Calculated properties

## Y4Cu2AuSb8 in I-42m, (101) surface
DFT (r2SCAN) results
remark: on (101), with the saddle 0.23 eV below the gas
ΔE‡_diss from H2O(g) (r²SCAN): 0.00 eV

## Ta2Ir3B5 in Imm2, (121) slab
DFT (r2SCAN) results
surface energy: 2.72 J m-2

## Ti6GaSi in P-6m2, (20-21) surface
RPBE results
remark: on the Ti3Ga side of (20−21), next to Ti, at a higher saddle than the lowest, with the bond at 1.23 Å
DFT-RPBE transition state energy for dissociative chemisorption of N2: -1.095 eV

## Al4As2O9 in Pbam
DFT (r2SCAN) results
density: 3.95 g/cm^3
E_compound − E_competing phases: -3 meV per atom
cohesive energy per atom: 5.68 eV/atom

## BiTeSe in C2/m
DFT (r2SCAN) results
average volume per atom: 34.4 Å³ per atom

## Zr3Si2 in P4/mbm, (210) slab
r²SCAN+rVV10 results
electron work function: 3.82 eV

## TlBiP2S6 in P21
r²SCAN+rVV10 results
bulk modulus: 26 GPa

## YCr(BO3)2 in R-3, neutral O vacancy
r²SCAN+U results
total magnetic moment change ΔM upon vacancy formation: 0.00 Bohr magnetons

## La2NBr in P63/mmc
DFT (r2SCAN) results
theoretical energy gap: 0.00 eV

## Sr3Se2O9 in P6_3/mmc
hybrid DFT (HSE06) results
theoretical energy gap: 3.95 eV

## AlCr2S4 in Fd-3m
DFT (r2SCAN) results
E_form: -1.08 eV/atom

## β-lithium gallium oxide, neutral O vacancy
hybrid DFT (HSE06) results
total magnetic moment change ΔM upon vacancy formation: 0.00 Bohr magnetons

## SrGa2As2 in P2/m
DD-r²SCANH with spin-orbit coupling results
minimum direct energy gap less the fundamental gap with the dielectric-dependent hybrid DD-r²SCANH: 0.00 eV

## Bi2O2Se in I4/mmm, (001) surface, against: CdTe
r²SCAN+rVV10 results
remark: about 1.2 eV less on a face of like energy
E_vac − E_VBM (semilocal DFT): 5.66 eV
semilocal electron affinity χ = E_vac − E_C: 4.79 eV
measured: Bi2O2Se (I4/mmm): ionisation energy 5.1 eV (n-type, valence band level)

## Pa3Al in I4/mmm
DFT (r2SCAN) results
lowest antisite pair formation energy: 0.55 eV

## Ti2V4O9 in P-3c1
r²SCAN+U+rVV10 results
E_form: -2.80 eV/atom

## Ba6Pt in Pnma
DFT (r2SCAN) results
maximum atomic magnetic moment μ_max: 0.02 Bohr magnetons
magnetization: 0.00 T
abs(P(E_F)): 0.00 %

## Co4ZnSi3 in R3
DFT (r2SCAN) results
mean E_vac for a set of vacancies: 1.46 eV

## Ba5Si8O21 in C2/c
DFT (r2SCAN) results
average volume per atom: 15.7 Å³ per atom
measured: volume 15.52 Å³/atom (diffraction)

## Zr6C3O2 in C2/m, (131) slab
DFT (r2SCAN) results
electron work function: 2.87 eV

## Y3ScO6 in R-3
r²SCAN+rVV10 results
average volume per atom: 14.0 Å³ per atom

## MgInGaO4 in R3m
DFT (r2SCAN) results
high-frequency dielectric constant ε_∞ (r2SCAN): 3.67

## Ta3Sn in Pm-3n, (211) surface
r²SCAN+rVV10 results
electron work function: 4.10 eV

## Ba2SbH in P4/nmm, (001) slab
band alignment in G0W0 (on r²SCAN's bands) results
G0W0 ionization potential: 3.25 eV
G0W0 electron affinity: 1.76 eV
G0W0 valence band offset (hole barrier) from InP at the most stable surface: -2.73 eV
G0W0 limiting barrier height from InP: -2.73 eV
ΔE_c relative to InP (G0W0, most stable surface): 2.78 eV